DFT results

formula, symmetry, case, theory, result, measured
CdO, R3m, +2% uniaxial strain along [0001], hybrid DFT (HSE06), calculated lowest direct bandgap 1.049 eV; E(ε) − E(0) 1.560 meV per atom; longitudinal stress in uniaxial tension (+) or compression (−) 1.594 GPa, "CdO (Fm-3m): smallest direct gap 2.22 eV (polycrystal, optical, degenerate n-type, annealed at 800 C, Burstein shifted, photocurrent spectroscopy)"
wurtzite GaP, P63mc, -, RS-DDH, calculated lowest direct bandgap 2.088 eV, "GaP (P63mc): band gap 2.19 eV (nanostructure, film, 10 K, photoluminescence excitation)"
BeOsSn, #107, -, B3LYP, calculated lowest direct bandgap 2.130 eV, -
AsGeMgP, #24, -, hybrid DFT (HSE06), calculated lowest direct bandgap 1.964 eV, -
CaO, -, +1.6% equibiaxial strain in (111), DFT-PBEsol, calculated lowest direct bandgap 3.888 eV, "unstrained CaO (Fm-3m): smallest direct gap 7.08 eV (assigned to Γ though others put the least direct gap at X, at an unstated temperature)"
rock-salt CdS, Fm-3m, -, GW (G₀W₀@r²SCAN), calculated lowest direct bandgap 2.758 eV, "CdS (greenockite, P63mc): band gap 2.4 eV"
Hf2O6PbSr, #44, +2% uniaxial strain parallel to [001], hybrid DFT (HSE06), calculated lowest direct bandgap 4.796 eV, -
Be2ZnSe3, Cc, +1.2% biaxial strain in the (001) plane, DD-r²SCANH, calculated lowest direct bandgap 4.320 eV, -
Ca2O4Sn, #11, 4 GPa, DFT (LDA), calculated lowest direct bandgap 2.487 eV, Ca2O4Sn (Pbam) at ambient pressure: band gap 5.05 eV
Hf3S8Sn, #3, -, hybrid DFT (HSE06), calculated lowest direct bandgap 1.270 eV; mh* (harmonic average over directions) 0.398 m_0, -
Ga6Si5, #167, -, hybrid DFT (HSE06), calculated lowest direct bandgap 0.826 eV; mh* (harmonic average over directions) 0.202 m_0; G_VRH 58.23 GPa; E_VRH 140.4 GPa; elastic constant C11 152.7 GPa; elastic constant C12 39.12 GPa, -
Sn3GeS2Se6, P3m1, "+2.4% uniaxial strain along [1-100], other dimensions held", HSE06+D3(BJ), calculated lowest direct bandgap 1.094 eV, -
Ru3SnZr2, #164, -, hybrid DFT (HSE06), calculated lowest direct bandgap 0.776 eV; mh* (harmonic average over directions) 0.204 m_0, -
rock-salt GaN, Fm-3m, -1% biaxial strain in the (111) plane, hybrid DFT (HSE06), "calculated lowest direct bandgap 4.400 eV; E(ε) − E(0) 3.742 meV per atom; average in-plane normal stress (+ tensile, − compressive) -6.551 GPa", "unstrained GaN (wurtzite, P63mc): band gap 3.5 eV"
TiSiC2, R3m, -0.5% uniaxial strain along [0001], SOGGA, calculated lowest direct bandgap 1.363 eV, -
C2HfSi, #156, -0.5% uniaxial strain parallel to [0001], DFT (r2SCAN), calculated lowest direct bandgap 1.718 eV, -
S2Sb, #12, -0.5% equibiaxial strain in (001), HSE06+D3(BJ), "calculated lowest direct bandgap 1.042 eV; E(ε) − E(0) 0.374 meV per atom; average in-plane normal stress (+ tensile, − compressive) -0.559 GPa", -
Ga2AlIn2N5, R3m, -, r²SCAN+SOC, calculated lowest direct bandgap 0.734 eV, -
BaHPZn, #156, -, AM05, calculated lowest direct bandgap 1.553 eV, -
CdS3TeZn3, #156, -, HISS+SOC, calculated lowest direct bandgap 0.301 eV, -
MgMoN2, P63/mmc, -4.5% biaxial strain in the (10-10) plane, DSH, calculated lowest direct bandgap 2.052 eV, -
Al4As2InSb3, #8, -, CAM-B3LYP, calculated lowest direct bandgap 4.346 eV, -
In2AlGaSe4, P1, +1.6% biaxial strain in the (001) plane, hybrid DFT (HSE06), calculated lowest direct bandgap 1.321 eV, -
BeSeTeZn, #25, +2.4% uniaxial strain parallel to [001], DD-r²SCANH, calculated lowest direct bandgap 2.590 eV, -
F2GeSr2Te2, #115, -, LC-ωPBE, calculated lowest direct bandgap 5.784 eV, -
Cl2Cs2F4Ti, #12, 2 GPa, DFT-PBEsol, calculated lowest direct bandgap 3.232 eV, -
C6HfSi5, #146, -3% equibiaxial strain in (0001), GW (G₀W₀@PBE), calculated lowest direct bandgap 2.848 eV, -
CsCuNa4O2Se, #123, -, DFT (r2SCAN), calculated lowest direct bandgap 1.671 eV, -
Na2CuPS4, I-4, -, DD-RSH-CAM, calculated lowest direct bandgap 4.393 eV, -
RbLiBr2, Immm, at 6 GPa, r²SCAN+D3(BJ)-ATM, calculated lowest direct bandgap 5.179 eV, -
InS6Sb2Sc, #160, -1.5% equibiaxial strain in (0001), PBE0, calculated lowest direct bandgap 1.836 eV, -
AlAuS2, #72, -, DD-PBE0, calculated lowest direct bandgap 2.521 eV, -